r2SCAN predicts that Pb₂HfS₄ in Pbam, no. 55 has a theoretical density of 6.791 g/cm^3, a nearest-neighbor distance averaged over all atoms of 2.619 angstrom, an a-axis lattice constant of 7.419 angstrom, a cell parameter along the b axis of 12.35 angstrom, a cell parameter along the c axis of 3.848 angstrom and an average distance from the Pb site to its 7 nearest neighbors of 3.085 angstrom.
r2SCAN gives Y₂AgGe₆ in Amm2, no. 38 a theoretical density of 6.521 g/cm^3, a nearest-neighbor distance averaged over all atoms of 2.598 angstrom, an a-axis lattice constant of 4.112 angstrom, a cell parameter along the b axis of 4.037 angstrom, a cell parameter along the c axis of 22.13 angstrom and an average distance from the Ag site to its 5 nearest neighbors of 2.547 angstrom.
r2SCAN predicts that Au₂SnBi in P-6m2, no. 187 (ordering with P-6m2 symmetry, 100% of pairs unlike) has a theoretical density of 12.21 g/cm^3 and a nearest-neighbor distance averaged over all atoms of 2.851 angstrom.
r2SCAN+D3(BJ) predicts that SnI₃Br in Pmn2₁, no. 31 has a theoretical density of 4.285 g/cm^3, a nearest-neighbor distance averaged over all atoms of 2.596 angstrom, an a-axis lattice constant of 8.772 angstrom, a cell parameter along the b axis of 7.188 angstrom, a cell parameter along the c axis of 7.121 angstrom and a mean first-shell distance at the I site of 2.676 angstrom.
r2SCAN predicts that Fe₄Ir₂GaSn in P-4m2, no. 115 has a theoretical density of 12.00 g/cm^3, a nearest-neighbor distance averaged over all atoms of 2.594 angstrom, an a-axis lattice constant of 4.232 angstrom, a cell parameter along the c axis of 6.151 angstrom and an average distance from the Sn site to its 8 nearest neighbors of 2.661 angstrom.
r2SCAN gives Mo₂Sn₂C in P6₃/mmc, no. 194 a theoretical density of 8.574 g/cm^3, a nearest-neighbor distance averaged over all atoms of 2.425 angstrom, an a-axis lattice constant of 3.291 angstrom, a cell parameter along the c axis of 18.23 angstrom and an average distance from the Sn site to its 10 nearest neighbors of 3.106 angstrom.
PBEsol gives Sn₄Cd₃PbSe₂Te₆ in Pm, no. 6 a theoretical density of 7.055 g/cm^3, a nearest-neighbor distance averaged over all atoms of 3.002 angstrom, an a-axis lattice constant of 7.509 angstrom, a cell parameter along the b axis of 4.342 angstrom, a cell parameter along the c axis of 14.25 angstrom and an angle β between the conventional lattice vectors a and c of 100.1 deg.
PBEsol gives Hf2MnPt9 in P4/mmm (spins alternating (100) planes) a theoretical density of 19.45 g/cm^3 and a nearest-neighbor distance averaged over all atoms of 2.777 angstrom.
PBEsol gives gadolinium aluminum garnet (Gd₃Al₅O₁₂) a theoretical density of 6.015 g/cm^3, a nearest-neighbor distance averaged over all atoms of 1.875 angstrom, an a-axis lattice constant of 12.08 angstrom and a mean first-shell distance at the Al site of 1.853 angstrom. Experiment gives it a density of 5.95 g/cm³ (garnet) and a = 12.109 Å (295 K, powder X-ray diffraction).
PBEsol gives Fe₃Co₃Pt₂ in Fmmm, no. 69 a theoretical density of 12.66 g/cm^3, a nearest-neighbor distance averaged over all atoms of 2.571 angstrom, an a-axis lattice constant of 7.253 angstrom, a cell parameter along the b axis of 7.290 angstrom, a cell parameter along the c axis of 7.290 angstrom and an average distance from the Pt site to its 12 nearest neighbors of 2.573 angstrom.
rev-vdW-DF2 predicts that CdTeSe₂ in C2/m, no. 12 has a theoretical density of 6.249 g/cm^3, a cell parameter along the b axis of 4.029 angstrom, a cell parameter along the c axis of 7.933 angstrom and an angle β between the conventional lattice vectors a and c of 117.7 deg.
r2SCAN gives PdCdCu3 in C2/c a theoretical density of 9.880 g/cm^3, a nearest-neighbor distance averaged over all atoms of 2.613 angstrom, an a-axis lattice constant of 4.514 angstrom, a cell parameter along the b axis of 13.97 angstrom, a cell parameter along the c axis of 4.523 angstrom and an angle β between the conventional lattice vectors a and c of 105.2 deg.
r2SCAN predicts that Sr₂ZrTaO₆ in Fm-3m, no. 225 (-1.5% [110] uniaxial strain) has a theoretical density of 6.632 g/cm^3, a nearest-neighbor distance averaged over all atoms of 2.175 angstrom, a shortest Ta–neighbor distance in the first coordination shell of 1.994 angstrom, a largest Ta–ligand distance in the first coordination shell of 2.003 angstrom and an average transverse strain of 0.497 %.
r2SCAN predicts that Ba₂Mo₂NO₅ in P4/mmm, no. 123 has a theoretical density of 7.070 g/cm^3, a nearest-neighbor distance averaged over all atoms of 2.166 angstrom, an a-axis lattice constant of 4.037 angstrom, a cell parameter along the c axis of 8.080 angstrom and an average distance from the Ba site to its 12 nearest neighbors of 2.855 angstrom.
r2SCAN predicts that V₄CoSe₈ in C2/m, no. 12 has a theoretical density of 5.887 g/cm^3, a nearest-neighbor distance averaged over all atoms of 2.455 angstrom, an a-axis lattice constant of 11.50 angstrom, a cell parameter along the b axis of 7.175 angstrom, a cell parameter along the c axis of 8.393 angstrom and an angle β between the conventional lattice vectors a and c of 133.2 deg.
PBEsol predicts that MoIr₇ in P-6m2, no. 187 has a theoretical density of 21.12 g/cm^3, a nearest-neighbor distance averaged over all atoms of 2.696 angstrom, an a-axis lattice constant of 5.471 angstrom, a cell parameter along the c axis of 4.372 angstrom and an average distance from the Ir site to its 12 nearest neighbors of 2.716 angstrom.
PBEsol predicts that Ca₅Cd₂ in C2/c, no. 15 has a theoretical density of 3.016 g/cm^3, a nearest-neighbor distance averaged over all atoms of 3.239 angstrom, an a-axis lattice constant of 16.44 angstrom, a cell parameter along the b axis of 6.356 angstrom, a cell parameter along the c axis of 9.062 angstrom and an angle β between the conventional lattice vectors a and c of 98.40 deg.
r2SCAN predicts that Y₃PbC in Pm-3m, no. 221 (+0.8% (110) biaxial strain) has a theoretical density of 6.743 g/cm^3, a nearest-neighbor distance averaged over all atoms of 2.662 angstrom, a shortest Y–neighbor distance in the first coordination shell of 2.459 angstrom, a largest Y–ligand distance in the first coordination shell of 2.474 angstrom and a (110) out-of-plane strain of -0.389 %.
r2SCAN predicts that MnZn in P4/mmm, no. 123 has a theoretical density of 7.004 g/cm^3, a nearest-neighbor distance averaged over all atoms of 2.691 angstrom, an a-axis lattice constant of 2.794 angstrom, a cell parameter along the c axis of 3.653 angstrom and an average distance from the Zn site to its 12 nearest neighbors of 2.725 angstrom.
PBEsol gives ordered Mg₀.₂₅Cd₀.₂₅Zn₀.₂₅Hg₀.₂₅S in Pmm2, no. 25 a theoretical density of 4.818 g/cm^3, a nearest-neighbor distance averaged over all atoms of 2.435 angstrom, an a-axis lattice constant of 4.001 angstrom, a cell parameter along the b axis of 4.009 angstrom, a cell parameter along the c axis of 11.41 angstrom and an average distance from the S site to its 4 nearest neighbors of 2.461 angstrom.
r2SCAN gives CoNiAlSi2 in P21/m a theoretical density of 5.440 g/cm^3 and a nearest-neighbor distance averaged over all atoms of 2.266 angstrom.
r2SCAN predicts that Pt₃Al₅ in C2/m, no. 12 has a theoretical density of 9.979 g/cm^3, a nearest-neighbor distance averaged over all atoms of 2.610 angstrom, an a-axis lattice constant of 11.60 angstrom, a cell parameter along the b axis of 2.848 angstrom, a cell parameter along the c axis of 9.101 angstrom and an angle β between the conventional lattice vectors a and c of 127.1 deg.
r2SCAN gives WAlO₄ in Pmmm, no. 47 a theoretical density of 7.434 g/cm^3 and a nearest-neighbor distance averaged over all atoms of 1.919 angstrom. Measurements on WAlO4 (C2/m) find a density of 7.69 g/cm³ (single crystal).
r2SCAN predicts that Ca2Sb2O7 in P21 has a theoretical density of 5.124 g/cm^3, a nearest-neighbor distance averaged over all atoms of 2.012 angstrom, an a-axis lattice constant of 7.664 angstrom, a cell parameter along the b axis of 5.519 angstrom, a cell parameter along the c axis of 13.49 angstrom and an angle β between the conventional lattice vectors a and c of 98.19 deg.